hexagonal La2GaAl2Ge (P-6m2), +1% biaxial strain in the (0001) plane by HISS+SOC → V/N 24 Å^3/atom
orthorhombic BaLaAgS3 (Cmcm) by HSE06 hybrid DFT → V/N 26 Å^3/atom
TaSe2H (R3m) by PET-OMAD-S+D3(BJ) (machine-learned potential) → V/N 16 Å^3/atom
orthorhombic TaAl5 (Amm2) by PET-OMAD-S (machine-learned potential) → V/N 16 Å^3/atom
trigonal Ta2W2MoN5 (P3m1), +2.4% uniaxial strain along [0001] by PET-OMat-S (machine-learned potential) → V/N 11 Å^3/atom
trigonal Rb2TeO3 (P321), +1.5% biaxial strain in the (0001) plane by r2SCAN meta-GGA → V/N 23 Å^3/atom [measured: unstrained Rb2TeO3 (C2/m): volume = 22.73 Å³/atom (diffraction)]
monoclinic Ba2Ga2Al2Se7S (Cm) by r2SCAN meta-GGA → V/N 29 Å^3/atom
SrCa3P2 (R-3m) by rev-vdW-DF2 → V/N 36 Å^3/atom
SrSi2-type BaSi2, +2.4% biaxial strain in the (001) plane by PBEsol+D3(BJ)-ATM+SOC → V/N 24 Å^3/atom [measured: unstrained BaSi2 (P-3m1): volume = 25.20 Å³/atom (diffraction)]
tetragonal Ta2CrIr (P4/mmm), at 4 GPa by MACE-MPA-0 (machine-learned potential) → V/N 15 Å^3/atom
N2O (Pnma), at 1 GPa by rVV10 → V/N 14 Å^3/atom
tetragonal LaCuAlSi2 (I4mm) by rVV10 → V/N 19 Å^3/atom